Calculated properties

AFQMC run on KCsTe [F-43m] finished: K_0 = 13 GPa
HSE06 run on Ga2Y3ScN6 [P3m1], on the lattice of ScIn3Ga2N6 (remark: without LO-TO splitting) finished: highest optical phonon frequency at Γ = 782 1/cm
PET-MAD-S 1.6+D3(BJ) (machine-learned potential) run on ordered AlP0.6As0.4 [Imm2] finished: E_f = -0.7 eV/atom
PBE0 run on BiP3 [R3] finished: calculated bandgap = 1.7 eV
DD-RSH-CAM run on In2RaH6 [R3m] finished: calculated E_g^dir = 3.708 eV
r2SCAN run on CuAu3 [I4/mmm], +2.4% biaxial strain in the (100) plane, other dimensions held finished: mean NN distance = 2.859 Å, shortest bond length from Au to its first coordination sphere = 2.857 Å, largest Au–ligand distance in the first coordination shell = 2.928 Å
PET-OMat-S (machine-learned potential) run on Ga7NAs6 [R3m] finished: V/N = 22 A^3/atom
rVV10 run on AlLuBr4Cl2 [C2] finished: V/N = 29 A^3/atom
r2SCAN run on Sn3IrCa [I4mm] finished: V/N = 25 A^3/atom
PET-MAD-S 1.6 (machine-learned potential) run on Hg7Se2Te5 [R3m] finished: V/N = 34 A^3/atom
r2SCAN run on SnIn2Cu2Sb [P-4m2] finished: ρ_0λ along c = 11.94 10⁻¹⁶ Ω m²
r2SCAN run on TiCoBi [F-43m] finished: V/N = 18 A^3/atom
r2SCAN run on ordered Ca2Al0.5Ga1.5O5 [Fmm2] finished: max. Γ phonon freq. (computed cell) = 795.4 1/cm, excess enthalpy over a mechanical mixture of Fmmm Ca2Al2O5 and Fmmm Ca2Ga2O5 = 6.166 meV/atom
BEEF-vdW run on TiHf2Te6 [C2/m] finished: E_f = -0.7 eV/atom
r2SCAN+SOC run on Al2AgCu5 [P4/mmm] finished: V/N = 13 A^3/atom
PET-OMat-S (machine-learned potential) run on HgSnBiP [I212121] finished: isotropic shear modulus μ (Hill approximation) = 12.21 GPa, VRH Young's modulus = 33.13 GPa, ν_H = 0.357, longitudinal sound speed in the polycrystalline material = 2.772 km/s, isotropic aggregate V_S = 1.307 km/s, Debye temperature from elastic constants = 137.2 K
r2SCAN run on Cd4SnTe5 [R3m] finished: calculated E_g^dir = 1.193 eV
HSE06 run on PdKCsGe2 [P-6m2], -1% biaxial strain in the (10-10) plane finished: unit-cell edge length c = 6.865 Å, crystal density = 3.277 g/cc, mean NN distance = 2.759 Å, shortest bond length from Cs to its first coordination sphere = 3.465 Å, largest Cs–ligand distance in the first coordination shell = 3.480 Å, strain perpendicular to the (10-10) plane = 0.674 %
PBEsol+D3(BJ) run on Cd3Ca [Pm-3m] finished: E_f = -0.2 eV/atom; vs measured: Cd3Ca (phase not stated): formation enthalpy -126 kJ/mol
optB86b-vdW run on AgTlTe [P-6m2] (remark: doubtful: it includes the strain energy of another functional's geometry) finished: E_f = -0.1 eV/atom; vs measured: AgTlTe (Pnma): formation enthalpy -63.59 kJ/mol, or -0.2197 eV/atom (298 K, EMF)
r2SCAN run on Cs3RbBr4 [Cmmm], +3% uniaxial strain along [001] finished: largest Cs–ligand distance in the first coordination shell = 3.698 Å, mean transverse normal strain = -1.100 %
optB88-vdW run on SnNi4Y [Cmmm] (remark: doubtful: it includes the strain energy of another functional's geometry) finished: E_f = -0.4 eV/atom
r2SCAN run on K2CdBr3Cl [Cm] finished: calculated bandgap = 3.6 eV
r2SCAN run on IrRb4O4 [C2/m] (remark: without LO-TO splitting) finished: highest optical phonon frequency at Γ = 704 1/cm
HSE06 run on MgCa3O4 [Cmmm] finished: calculated bandgap = 5.6 eV
PET-OMat-S (machine-learned potential) run on Zn3S2Se [P31m] finished: E_f = -0.8 eV/atom
LDA run on ordered Ba0.5Ca0.5Cu2Si2 [Cmmm] (remark: doubtful: it includes the strain energy of another functional's geometry) finished: E_f = -0.4 eV/atom
PBEsol run on ordered Ba3In0.5Ga0.5O5 [I-42m] finished: V/N = 17 A^3/atom
optB88-vdW run on InSbSeTe2 [C2/m], +3% uniaxial strain along [010] finished: calculated bandgap = 0.0 eV
evGW0@PBEsol run on SnPS3 [R-3], -1% uniaxial strain along [11-20] finished: calculated E_g^dir = 2.543 eV
PBEsol run on TiCsO6Cl [P312] finished: E_f = -1.1 eV/atom
BEEF-vdW run on Ti4C3N [Pm-3m] finished: E_f = -1.1 eV/atom